We ran HSE06@PBE on an atomically thin sheet of indium(I) bromide in Cmcm, No. 63 (2-layer stack) and found that its calculated band gap is 1.91 eV. Experimentally, bulk InBr (Cmcm) has a band gap of 2.13 eV (single crystal, 2 K, wavelength-modulated absorption).
We ran LDA on SnPb3Ge4 in Amm2, No. 38 and found that its energy of formation is 0.23 eV per atom.
We ran HSE06@PBE on the neutral oxygen vacancy (VO) in α-lead monoxide in P4/nmm, No. 129 (-1.5% biaxial strain in the (001) plane, 32-atom supercell) and found that its calculated widest gap near the Fermi level is 0.697 eV and its calculated gap between filled and empty levels is 0.513 eV. In the lab, PbO (P4/nmm) shows a band gap of 1.94 eV (an indirect gap, at 300 K, by optical absorption, on a single crystal).
When the (0 0 1) face of lacunar spinel V4GaS8 in F-43m, No. 216 (film thickness 4.8 Å) is calculated with WC, the largest spin moment on one atom is 0.689 μB.
When the (1 1 0) face of NiAgCu2Al2 in P4mm, No. 99 (film thickness 8.6 Å) is calculated with PBE, the surface energy is 1.09 J/m².
When a substitutional vanadium impurity at the silicon site (site 1 of 2) in HfZrSi2O8 in Cm, No. 8 (site fraction 1/6) is calculated with PBEsol, the net spin moment of the cell is 1 μB.
When an atomically thin sheet of hafnium disulphide is calculated with LDA, the ionization potential is 6.46 eV.
When PbSn2SSe2 in P-3m1, No. 164 is calculated with PBEsol (remark: doubtful: the gap is so narrow that the bands may be crossed or inverted), the calculated smallest direct gap is 0.016 eV.
We ran PET-OMat-S (machine-learned potential) on GaAl3B2As5P in Cm, No. 8 and found that its bulk modulus is 82 GPa.
When a (0001)-oriented film of silicon dioxide (approx. thickness 9 Å, S instead of the outermost O) is calculated with HSE06@PBE, the electron affinity is 3.74 eV.
When rock-salt lead(II) selenide is calculated with CHGNet 0.3.0 (machine-learned potential), the volume is 30.0 Å³ per atom. Experiment gives PbSe (Fm-3m) a volume of 28.45 Å³/atom (120 K, diffraction).
When an atomically thin sheet of InSb2Se4Br is calculated with HSE06, the electron affinity is 4.24 eV.
We ran r2SCAN on YAlN2 in P4/mmm, No. 123 and found that its volume is 12.1 Å³ per atom.
When the (0001) surface of Cu4Al in R-3m (10.4 Å film) is calculated with PBE, the calculated band gap is 0.00 eV.
We ran optB88-vdW on a substitutional chlorine impurity at the sulfur site (ClS) (site 7 of 7) in Mo2Ta2S7Se in P3m1, No. 156 (site fraction 1/21) (remark: doubtful) and found that its density of states within about 0.4 eV of the Fermi level is 0.305 states/eV per atom.
We ran PBEsol on CoRu3Si8 in Pm-3m and found that its density is 5.706 g/cm³, its mean distance to the nearest neighbour is 2.321 Å, its lattice constant a is 5.548 Å, its mean distance from Co to its 8 nearest neighbours is 2.279 Å and its mean distance from Ru to its 8 nearest neighbours is 2.446 Å.
When the (1 0 0) face of scandia in C2/m, No. 12 (film thickness 5.6 Å) is calculated with r2SCAN, the surface energy is 1.04 J/m².
We ran PET-MAD-S 1.6 (machine-learned potential) on Cs3KSe6 in Cm, No. 8 and found that its volume is 37.4 Å³ per atom.
When Nb2W2MoS10 in Cm, No. 8 is calculated with rVV10, the energy of formation is -1.02 eV per atom.
We ran WC on a substitutional gold impurity at the beryllium site (AuBe) in beryllium bromide in P3_121, No. 152 (site fraction 1/9) (remark: doubtful: it includes the strain energy of another functional's geometry) and found that its substitution energy is 3.44 eV.
We ran PET-MAD-S 1.6 (machine-learned potential) on tungsten carbide in Fm-3m, No. 225 and found that its bulk modulus is 337 GPa. Experimentally, WC (P-6m2) has a bulk modulus of 397 GPa (powder, synchrotron XRD in a diamond anvil cell).
When the (1 0 0) face of HfTiGeSi3 in C2, No. 5 (film thickness 6.5 Å) is calculated with PBEsol, the mean distance to the nearest neighbour is 2.556 Å, the distance between the film's outermost nuclei is 4.592 Å and the shortest distance between two atoms is 2.509 Å.
When the (0 0 1) face of platinum (film thickness 3.9 Å) is calculated with LDA, the work function is 6.08 eV. Measurements on Pt (fcc (A1), Fm-3m) find a work function of 5.3 eV (thermionic).
When a (10-10)-oriented film of titanium (approximately 11 Å thick) is calculated with PBEsol, the work function is 3.58 eV.